Simulation summary

According to PET-MAD-S 1.6 (machine-learned potential), OSn2 (No. 164) (remark: without LO-TO splitting) has a highest-frequency Γ mode without LO–TO splitting of 158 cm-1.
At the B1WC level, 2H-S2Sn (No. 164) shows a calculated band gap of 2.34 eV. Experiment gives it a band gap of 2.21 eV (CdI2 type, indirect, optical absorption).
At the TM level, B2 MnPd (Pm-3m) (+2.4% biaxial strain in the (001) plane, other dimensions held) (remark: not the ground state) shows a density of states within about 0.2 eV of the Fermi energy of 0.522 states/eV per atom, a spin polarization near EF of -46.05 %, a largest single-site spin moment (m_max) of 4.001 μB and an average of the two in-plane principal stresses (tension taken as positive) of 6.802 GPa. In the lab, unstrained MnPd (CuAuI type, P4/mmm) shows an ordered moment of 4.4 μB (for Mn, 298 K, neutron diffraction).
At the HSE12s+SOC level, Al2CuISe3 (No. 8) (pressurized to 4 GPa) shows a calculated band gap of 2.52 eV.
According to DFT-HSE06, InGaAsP (I212121) has a calculated lowest direct bandgap of 1.340 eV.
At the DFT-HSE06 level, Lu2NiZn (No. 38) shows a formation energy of -0.36 eV atom⁻¹.
At the vdW-DF-cx level, CoIrLaTi2 (No. 63) (remark: doubtful: it includes the strain energy of another functional's geometry) shows an energy of mixing ΔE_mix (reference states: LaTi2Ir2 and LaTi2Co2, both in space group I4/mmm) of -10.51 meV per atom.
According to LMBJ, AsB3N2 (No. 119) (ε = +2.25% along [110], all other strain components zero) has a calculated lowest direct bandgap of 1.849 eV.
At the DD-r2SCANH level, ordered Mo0.75W0.25O3 (No. 8) (pressurized to 6 GPa) shows a calculated band gap of 2.76 eV.
At the rVV10 level, S6SnTiZr (No. 156) (remark: doubtful) shows an average electron effective mass of 0.88 m₀.
At the DFT-r2SCAN level, Cr3Si-type Mo3Sn (under biaxial strain of -0.8% in the (110) plane) (remark: without LO-TO splitting) shows a highest-frequency Γ mode without LO–TO splitting of 251 cm-1.
According to DFT-PBEsol, LiYTe2 (I41/amd) has a bulk modulus of 41 GPa.
At the PET-OMat-S (machine-learned potential) level, AgNi2PdSn2 (No. 65) ((100) biaxial strain, ε∥ = +2.4%, ε⊥ = 0) (remark: without LO-TO splitting) shows a highest-frequency Γ mode without LO–TO splitting of 209 cm-1.
At the DFT-HSE06 level, PbSSe3Zn3 (No. 156) shows a calculated density of 5.468 g/cm^3, a ⟨dNN⟩ of 2.490 Å, a length of lattice vector a of 4.027 Å, a unit-cell edge length c of 14.54 Å and a mean Pb-site bond distance (CN = 4) of 2.938 Å.
At the DFT-PBEsol level, BrClI2Rb2 (No. 8) (SL with (m, n) = (1, 1)) (remark: doubtful) shows a mh* (harmonic average over directions) of 2.172 m₀.
At the DFT-HSE06 level, CuCrO2 (Cmcm) (-3% uniaxial strain along [100]) shows a calculated band gap of 3.21 eV. As measured, unstrained CuCrO2 (R-3m) has a band gap of 3.2 eV.
According to DFT-r2SCAN, Cs2Li2Te4Ti (No. 21) has a volume per atom of 37.3 Å^3/atom.
At the PET-OMAD-S (machine-learned potential) level, C6NbTa4Ti (No. 12) shows a G_VRH of 157.1 GPa, a modulus of elasticity (Hill average) of 398.9 GPa, a highest Gamma-point phonon wavenumber of the calculated cell of 708.4 cm-1, an energy of mixing ΔE_mix (reference states: TiTa2C3 and NbTa2C3, both in space group Immm) of -2.466 meV per atom, a Poisson's ratio νH in the Hill approximation of 0.270 and a polycrystalline P-wave velocity of 6.439 km/s.
At the r2SCAN+D3(BJ) level, Br3H2I2In (No. 1) shows a formation energy of -0.65 eV atom⁻¹.
According to DFT-PBEsol, Ga2Mg5Ti (No. 21) has a density of states within about 0.2 eV of the Fermi energy of 0.680 states/eV per atom, a spin polarization near EF of 13.49 % and a largest single-site spin moment (m_max) of 0.735 μB.
According to PBEsol+D3, AsBi3Ga4 (No. 215) (remark: doubtful: it includes the strain energy of another functional's geometry) has a formation energy of -0.01 eV atom⁻¹.
At the DFT-r2SCAN level, Cu (Fm-3m) (-2% uniaxial strain along [001]) shows a calculated band gap of 0.00 eV. In the lab, unstrained Cu (Fm-3m) shows a band gap of 0 eV (a metal, no gap).
According to AM05, TiNb2Ga (P4/mmm) (remark: doubtful) has a Fermi-surface average of vF of 2.791 10⁵ m/s.
According to MN15-L, Ag3Ni3O4 (No. 166) has a magnetization M of 0.50 μB/atom.
According to OFR2, ScGa4AlSb6 (P3m1) has a formation energy of -0.23 eV atom⁻¹.
At the DFT-r2SCAN level, Ba2Au (P-3m1) shows a density of states within about 0.4 eV of the Fermi energy of 0.859 states/eV per atom.
At the DFT-HSE06 level, GdNbO4 (No. 141) shows a volume per atom of 15.0 Å^3/atom.
According to r2SCAN+D3(BJ), B3KS5 (No. 1) (ε_[010] = +1.2%, uniaxial) has a strain energy Es of 1.204 meV per atom and a uniaxial stress σ (positive in tension) of 1.599 GPa.
At the DFT-PBEsol level, S3Se2TeZn6 (No. 160) shows a bulk modulus of 67 GPa.
According to vdW-DF3-opt1, HfS2SnTe2 (No. 164) has a formation energy of -0.67 eV atom⁻¹.
According to DFT-r2SCAN, F6InNaRb2 (No. 87) (remark: doubtful) has a calculated band gap of 6.46 eV.
At the DFT-PBEsol level, Cs2V2TeSSe4 (P1) shows a formation energy of -0.82 eV atom⁻¹.